Simulation summary

PBE+D3 run on rhombohedral antimony, P = 6 GPa finished: mean Fermi velocity ⟨v_F⟩ = 6.986 10⁵ m/s
PBE+D3(BJ) run on InTe [P-6m2] finished: B_0 = 23 GPa [experiment: InTe (I4/mcm): bulk modulus = 28.7 GPa (high-pressure diffraction)]
r2SCAN+D3(BJ) run on wurtzite cadmium telluride finished: calculated electronic band gap = 1.27 eV [experiment: CdTe (P63mc): band gap = 1.47 eV (film, UV-Vis absorption)]
PET-OMAD-S (machine-learned potential) run on MgCo₂O₄ (magnesium cobaltite) [No. 59] finished: mean atomic volume = 9.4 Å^3/atom